## GeP (space group R-3m), sheet, 3 layers
HSE06+D3(BJ) results
calculated energy band gap: 0.82 eV
experimental value: bulk GeP (C2/m): band gap 0.9 eV